VMoW2O10 (Cm)
functional: optB88-vdW
remark: doubtful: it includes the strain energy of another functional's geometry
ΔE<sub>mix</sub> vs. Amm2 MoWO<sub>5</sub> and Amm2 VWO<sub>5</sub>: -16.20 meV atom⁻¹

Ta2NbC3 (P-3m1)
functional: PBE
unit-cell parameter a: 3.167 Å
cell length c: 7.764 Å
calculated density: 12.08 g/cm3
mean nearest-neighbour distance: 2.233 Å
shortest nearest-neighbor distance: 2.226 Å

MgCdS<sub>2</sub> (R3m, No. 160)
functional: HSEsol
theoretical VBM–CBM gap: 2.83 eV

cubic strontium titanium trioxide
functional: RPBE
average volume per atom: 12.5 Å³ per atom
observed: volume 11.91 Å³/atom (diffraction)

Ge<sub>3</sub>Si<sub>3</sub>N<sub>8</sub> (R3, No. 146), Sb-on-Ge substitution (SbGe), 1 of 6 replaced
functional: PBE
theoretical largest gap near E<sub>F</sub>: 1.210 eV
theoretical E<sub>gap</sub> (HOMO-LUMO): 0.000 eV

NbSnSe2Te2 (P2/m)
functional: PBE+D3(BJ)
unit-cell parameter a: 6.118 Å
unit cell dimension b: 3.675 Å
cell length c: 7.057 Å
calculated density: 6.539 g/cm3
mean nearest-neighbour distance: 2.686 Å
β angle of the conventional unit cell: 90.20 degrees

CdI2-type rhodium ditelluride, (10-10) face, 10.2 Å thick
functional: PBEsol
mean nearest-neighbour distance: 2.572 Å
distance between the top and bottom atomic planes of the slab: 8.508 Å
shortest nearest-neighbor distance: 2.535 Å

Cu2GaAlO4 (Pnnm), (001) surface, 4.4 Å film
functional: HSEsol
E<sub>vac</sub> − E<sub>CBM</sub>: 3.32 eV

zirconium titanate (ZrTiO<sub>4</sub>) (P2/c, No. 13), (001) face, 7.7 Å thick
functional: LDA
E<sub>vac</sub> − E<sub>CBM</sub>: 4.18 eV

GeSb<sub>2</sub>Se<sub>2</sub>Te<sub>2</sub> (R-3m, No. 166), (11-20) face, 8.5 Å thick
functional: PBEsol
γ<sub>surf</sub>: 0.35 J m⁻²

Zr<sub>2</sub>Rh (I4/mcm, No. 140), (101) face, 10.5 Å thick
functional: r²SCAN
mean nearest-neighbour distance: 2.682 Å
distance between the top and bottom atomic planes of the slab: 9.012 Å
shortest nearest-neighbor distance: 2.594 Å

tetragonal rutile vanadium(IV) oxide, (001) face, 4.3 Å thick
functional: LDA
mean density of states in a window of roughly ±0.2 eV centred on E<sub>F</sub>: 0.412 states/eV per atom
spin polarization near the Fermi level: 96.86 %
largest local spin magnetic moment μ<sub>spin</sub>: 0.891 μ_B

Al<sub>2</sub>AsP (P-4m2, No. 115)
functional: rev-vdW-DF2
ΔE<sub>mix</sub> vs. F-43m AlAs and F-43m AlP: 8.438 meV atom⁻¹

HfTiN (Pmn2<sub>1</sub>, No. 31), (010) face, 10.3 Å thick
functional: PBEsol
mean nearest-neighbour distance: 2.116 Å
distance between the top and bottom atomic planes of the slab: 9.221 Å
shortest nearest-neighbor distance: 2.083 Å

B8AsP3Sb4 (I-4m2)
functional: PBEsol
m<sub>h</sub>* (harmonic average over directions): 0.248 m_0
ΔE<sub>mix</sub> vs. P-4m2 B<sub>2</sub>AsSb and P-4m2 B<sub>2</sub>PSb: 2.885 meV atom⁻¹

MgAg<sub>3</sub>, (100) slab, film thickness ~8 Å
functional: PBEsol
vacuum work function: 4.12 eV

magnesium germanium diphosphide (MgGeP<sub>2</sub>) (I-42d, No. 122), Sb-on-Ge substitution (SbGe), 1 of 8 replaced
functional: LDA
ΔE<sub>sub</sub>: 1.69 eV

TiPdGe (P31m), neutral C interstitial, 27-atom cell
functional: PBEsol
maximum displacement of a host atom from its unrelaxed position: 0.197 Å

TiOBr (Pmmn), sheet, 1 layer
functional: r2SCAN+rVV10
E<sub>form</sub>: -2.46 eV per atom

PtSSe (P3m1, No. 156), Al-on-Pt substitution (AlPt) (next to 6 Se), 1 of 8 replaced
functional: LDA
remark: doubtful: it includes the strain energy of another functional's geometry
ΔE<sub>sub</sub>: -1.29 eV

CsCaYTe<sub>3</sub> (Cmcm, No. 63), S-on-Te substitution (STe) (4-fold site), 1 of 18 replaced
functional: HSE06
theoretical largest gap near E<sub>F</sub>: 2.324 eV
theoretical E<sub>gap</sub> (HOMO-LUMO): 2.324 eV

In2AlGaAs3Sb (Pm), Fe substituting for Al, 1 in 4
functional: PBEsol
unit-cell parameter a: 6.914 Å
unit cell dimension b: 4.158 Å
cell length c: 7.366 Å
doped-site bond distance d<sub>avg</sub>, averaged over the 4 nearest neighbours: 2.413 Å
relative change in mean atomic volume: -1.008 %

Co7Al9 (Pm-3m), neutral Co-on-Al antisite (next to 8 Al and 6 Co), 32-atom cell, Co-rich
functional: SevenNet-l3i5 (machine-learned potential)
defect formation energy: -2.55 eV

HfTiC<sub>2</sub> (P4/mmm, No. 123), (110) face, 6.7 Å thick
functional: PBE
theoretical VBM–CBM gap: 0.00 eV